DFT results

According to PBEsol, γ-ZrH [P42/mmc] has a cell volume per atom of 12.7 Å³/atom. As measured, it has a volume of 13.01 Å³/atom (diffraction).